DFT results

formula & space group & case & functional & remark & result & measured \\
\hline
hexagonal Ba2Ga3Si & #187 & - & r2SCAN+SOC & - & DOS within ~0.2 eV of E_F 0.531 states/eV per atom & - \\
cubic HfPd3 & #221 & - & DFT-LDA & - & volume per atom 15.1 Å³/atom & HfPd3 (P63/mmc): volume = 15.57 Å³/atom (diffraction) \\
tetragonal Sn2C & #119 & - & r2SCAN meta-GGA & - & volume per atom 21.9 Å³/atom & - \\
trigonal CdAl2SnO6 & #164 & - & r2SCAN+D3(BJ) & - & volume per atom 11.5 Å³/atom & - \\
C40 TaSi2 & #181 & - & r2SCAN meta-GGA & - & volume per atom 14.4 Å³/atom & volume = 14.47 Å³/atom (diffraction) \\
Cu2CdSiSe4 & I-42m & - & optB88-vdW & doubtful: the gap is so narrow that the bands may be inverted & electron effective mass 0.04 m_e & - \\
rhombohedral CdO & #160 & - & B3LYP+SOC & - & volume per atom 16.8 Å³/atom & CdO (Fm-3m): volume = 12.94 Å³/atom (diffraction) \\
GaAlP2 & P3m1 & - & DFT (PBEsol) & - & volume per atom 20.3 Å³/atom & - \\
tetragonal Mg2SiO4 & #122 & at 3 gigapascals & DFT (PBEsol) & without LO-TO splitting & highest-frequency Γ mode without LO–TO splitting 946 cm-1 & Mg2SiO4 (spinel, Fd-3m) at ambient pressure: highest zone-centre phonon = 837 cm⁻¹ (powder, micro-Raman) \\
CdHg2TeSSe & P21 & - & HSE12 & - & theoretical smallest valence-to-conduction band gap at the same k-point 0.989 eV & - \\
trigonal RbNaTeBr6 & #149 & - & DFT-LDA & doubtful: it relaxed to a cell whose proportions differ from the given one's by over 8% & m_h* (harmonic average over directions) 3.050 m_e & - \\
rhombohedral Zr2AlN & #166 & - & r2SCAN meta-GGA & - & volume per atom 16.4 Å³/atom & - \\
Al3P2As & P3m1 & - & DFT (PBEsol) & - & m_h* (harmonic average over directions) 0.311 m_e; isotropic shear modulus μ (Hill approximation) 43.59 GPa; Young's modulus E in the Hill approximation 111.0 GPa; elastic stiffness coefficient c11 148.6 GPa; elastic stiffness coefficient c12 53.00 GPa & - \\
triclinic Bi3SbNb4O16 & #1 & - & DFT (PBEsol) & doubtful: the cell isn't fully relaxed & transverse wave speed c_T in a polycrystalline solid 2.599 km s⁻¹; Debye temperature from elastic wave velocities 361.4 K & - \\
cubic ZrCu2Ga & #225 & under uniaxial strain of -0.75% in the [111] direction & optB88-vdW & - & volume per atom 15.0 Å³/atom & - \\
tetragonal Hf2RhZn & #123 & - & r2SCAN+SOC & - & volume per atom 17.4 Å³/atom & - \\
orthorhombic Pt3Au6Zn2Hg & #35 & - & PET-OMat-S (machine-learned potential) & - & bulk modulus 135 GPa & - \\
rhombohedral Cs3Ag3Sb2 & #166 & - & r2SCAN meta-GGA & - & enthalpy of formation -0.44 eV atom⁻¹ & - \\
Al4NAs2P & R3m & - & HSE06 hybrid DFT & - & theoretical smallest valence-to-conduction band gap at the same k-point 0.433 eV; m_h* (harmonic average over directions) 0.283 m_e; isotropic shear modulus μ (Hill approximation) 31.78 GPa; Young's modulus E in the Hill approximation 85.53 GPa; elastic stiffness coefficient c11 122.9 GPa; elastic stiffness coefficient c12 89.11 GPa & - \\
hexagonal ZrTiN2 & #187 & - & DFT-LDA & - & DOS within ~0.2 eV of E_F 0.267 states/eV per atom; Fermi-surface average of v_F 4.385 10⁵ m/s & - \\
monoclinic Hf2CrMn2Fe & #12 & - & r2SCAN meta-GGA & doubtful & enthalpy of formation -0.15 eV atom⁻¹ & - \\
orthorhombic TiNbB4 & #47 & 1:1 superlattice & AM05 & - & theoretical energy band gap 0.00 eV & - \\
BI3 & P63/m & at 6 GPa & HSE06+D3 & without LO-TO splitting & highest-frequency Γ mode without LO–TO splitting 736 cm-1 & - \\
tetragonal La2MgZnN & #123 & - & AM05 & - & volume per atom 22.2 Å³/atom & - \\